DFT results

GGA-PBEsol gives monoclinic ordered Na0.5Li1.5BeS2 (Cm) a calculated direct band gap of 4.029 eV.

HSE predicts that triclinic SnGe7Si4 (P1) (+1.6% (001) biaxial strain) has a calculated direct band gap of 0.578 eV.

HSE predicts that rhombohedral LuZnPO (R-3m) has a calculated direct band gap of 1.834 eV.

vdW-DF-cx gives rhombohedral ZrS2 (R-3m) (+0.5% (0001) biaxial strain) a calculated direct band gap of 1.427 eV.

r²SCAN predicts that monoclinic CdHg2In3Sb3O3 (Cm) has a calculated direct band gap of 0.473 eV.

As measured, CdTe (P63mc) has a band gap of 1.47 eV (film, UV-Vis absorption). r²SCANh+SOC predicts that wurtzite CdTe (+1% (11-20) biaxial strain) has a calculated direct band gap of 1.385 eV, a strain-induced change in total energy of 1.382 meV atom⁻¹ and a mean in-plane stress σ_∥ (positive = tensile) of 0.634 GPa.

evGW@r²SCAN predicts that trigonal Sc3GaAl2N6 (P3m1) has a calculated direct band gap of 4.952 eV.

GGA-PBEsol predicts that PbHg2ZnTe4 (P3m1) has a calculated direct band gap of 0.162 eV.

evGW@r²SCAN predicts that BiScO3 (R3c) (on the lattice of BiGaO3) has a calculated direct band gap of 4.325 eV.

WC gives trigonal Cs2LiScCl6 (P-3m1) a calculated direct band gap of 3.878 eV.

DD-RSH-CAM gives orthorhombic ordered YSc0.5In0.5N2 (Cmmm) a calculated direct band gap of 2.070 eV.

GW (G₀W₀@LDA) predicts that Ca3STe2 (P-3m1) (on the lattice of Sr3STe2) has a calculated direct band gap of 2.923 eV.

HSE gives Ga5BP6 (Pmm2) (on the lattice of Ga5BAs6) a calculated direct band gap of 1.859 eV.

In experiments on SiC (3C, F-43m), the smallest direct gap is 6.0 eV (298 K). r²SCAN0 gives 27R-SiC a calculated direct band gap of 5.277 eV.

DD-PBE0 predicts that orthorhombic ZrGeO4 (Cmmm) (+1.5% (001) biaxial strain) has a calculated direct band gap of 3.492 eV.

Experiment gives unstrained AlP (F-43m) a smallest direct gap of 3.6 eV (298 K, at zone centre). LC-ωPBE gives zinc-blende AlP (F-43m) (uniaxial strain ∥ [111]: +1.2%) a calculated direct band gap of 8.920 eV.

Experimentally, HgS (P3221) has a band gap of 2.0 eV (red form). r²SCAN+D3(BJ) gives cinnabar (HgS) (P3221) a calculated direct band gap of 1.724 eV.

HSE predicts that monoclinic Tl2HfCl2Br4 (C2/m) has a calculated direct band gap of 4.288 eV.

DSH gives rhombohedral B4PAsSb2 (R3m) (uniaxial strain ∥ [11-20]: +0.5%) a calculated direct band gap of 1.935 eV.

GGA-PBEsol predicts that monoclinic ordered In0.5Ga0.25Al0.25P0.75Sb0.25 (Cm) (+1% (001) biaxial strain) has a calculated direct band gap of 0.272 eV.

r²SCAN gives Ag2CdI4 (P-42m) a calculated direct band gap of 2.206 eV.

r²SCAN+D3(BJ) gives rhombohedral Zr3S2Se4 (R3) (uniaxial strain ∥ [0001]: +1%) a calculated direct band gap of 1.431 eV.

WC predicts that tetragonal SrPbSe2 (P4/mmm) has a calculated direct band gap of 0.865 eV.

GW (G₀W₀@r²SCAN) gives rhombohedral BSe (R3m) a calculated direct band gap of 4.231 eV.

Experimentally, InS (Pnnm) has a smallest direct gap of 2.44 eV (single crystal, 300 K, optical measurements). B1WC predicts that orthorhombic InS (Pnnm) has a calculated direct band gap of 2.603 eV.

DD-PBE0 predicts that monoclinic BSF (P21/m) has a calculated direct band gap of 5.550 eV.

HSE predicts that KLaS2 (P63/mmc) has a calculated direct band gap of 3.780 eV and a hole effective mass m_h* harmonically averaged over directions of 1.392 m0.

HSE gives Sn2Ge3S2Se3 (R3m) (at 0.5 GPa) a calculated direct band gap of 0.455 eV.

HSE12+SOC predicts that Lu2OSeF2 (R-3m) (-1% biaxial strain in the (11-20) plane) has a calculated direct band gap of 4.047 eV.

GGA-PBEsol gives rhombohedral ordered MgS0.2Se0.2Te0.6 (R3m) a calculated direct band gap of 1.631 eV.

r²SCANh gives TiSiC2 (P-4m2) (at 1.5 GPa) a calculated direct band gap of 1.501 eV.

evGW@r²SCAN gives ScGaAlN3 (Imm2) (at 2.5 GPa) a calculated direct band gap of 4.040 eV.